{"compound": "ordered KTa0.5Nb0.5O3", "space_group": "Fm-3m, No. 225", "measured": "KTa0.5Nb0.5O3 (alloy): band gap = 3.6 eV", "method": "vdW-DF", "computed band gap [eV]": 1.8}
{"compound": "W", "space_group": "Im-3m", "measured": "volume = 15.85 Å³/atom (diffraction)", "method": "SevenNet-0 (machine-learned potential)", "V/N [Å^3/atom]": 16}
{"compound": "zincblende CdTe", "space_group": "F-43m, No. 216", "system": "+1.6% strain along the [001] axis, no transverse cell relaxation", "method": "MACE-MPA-0 (machine-learned potential)", "frequency of the lowest Γ-point optical mode (negative values denote imaginary frequencies) [cm^-1]": 119.5}
{"compound": "MoSeTe", "space_group": "P-6m2, No. 187", "method": "DFT (LDA)", "frequency of the lowest Γ-point optical mode (negative values denote imaginary frequencies) [cm^-1]": 28.79}
{"compound": "Ag2BaO2", "space_group": "P-3m1, No. 164", "method": "DFT-PBE", "V/N [Å^3/atom]": 18}
{"compound": "ordered CdScIn0.5Ga0.5O4", "space_group": "C2/m, No. 12", "method": "HSEsol", "computed Eg (direct) [eV]": 3.295}
{"compound": "ZnSiN2", "space_group": "P3m1, No. 156", "system": "+0.75% biaxial strain parallel to (0001)", "method": "PET-OMat-S (machine-learned potential)", "V/N [Å^3/atom]": 11}
{"compound": "Ce2TiO6", "space_group": "P-3m1", "method": "BLYP+U", "frequency of the lowest Γ-point optical mode (negative values denote imaginary frequencies) [cm^-1]": -205.6}
{"compound": "hexagonal La2O3", "measured": "La2O3 (Ia-3): volume = 18.62 Å³/atom (diffraction)", "method": "DFT-PBE", "V/N [Å^3/atom]": 17}
{"compound": "ordered Sn0.25Si0.75", "space_group": "R3m, No. 160", "method": "SevenNet-0 (machine-learned potential)", "remark": "without LO-TO splitting", "highest Γ-point phonon frequency [cm^-1]": 398}
{"compound": "TiPbCSn", "space_group": "P3m1, No. 156", "method": "DFT-PBE", "density [g cm⁻³]": 7.470, "average distance from each atom to its closest neighbor [angstrom]": 2.427, "lattice constant a [angstrom]": 3.478, "c-axis length [angstrom]": 16.37, "average distance from the Ti site to its first coordination shell [angstrom]": 2.968}
{"compound": "OsMgSr2O6", "space_group": "Fm-3m, No. 225", "method": "DFT-PBEsol", "computed band gap [eV]": 0.0}
{"compound": "ordered In0.5Ga0.5Se", "space_group": "R3m, No. 160", "system": "at p = 2 GPa", "method": "rVV10", "V/N [Å^3/atom]": 26}
{"compound": "Au3KS2", "space_group": "C2/m, No. 12", "method": "DFT-PBE", "shortest K–X distance (X in the first shell) [angstrom]": 3.249, "d_max from K to its first coordination shell [angstrom]": 3.575}
{"compound": "tetragonal rutile SnO2", "system": "-1.2% biaxial strain parallel to (110)", "method": "PET-MAD-S 1.6 (machine-learned potential)", "frequency of the lowest Γ-point optical mode (negative values denote imaginary frequencies) [cm^-1]": 90.34}
{"compound": "ordered Hf0.5Zr0.5S2", "space_group": "P21/m, No. 11", "method": "DFT-PBE", "density [g cm⁻³]": 5.404, "average distance from each atom to its closest neighbor [angstrom]": 2.568, "lattice constant a [angstrom]": 6.981, "unit cell dimension b [angstrom]": 3.830, "c-axis length [angstrom]": 9.475, "∠(a, c) of the conventional cell [degrees]": 105.1}